crystal  space group  theory  volume per atom [Å^3/atom]  expt.
Ba2GeS4  Ama2  r2SCAN-L  28.9  Ba2GeS4 (Pnma): volume = 26.92 Å³/atom (diffraction)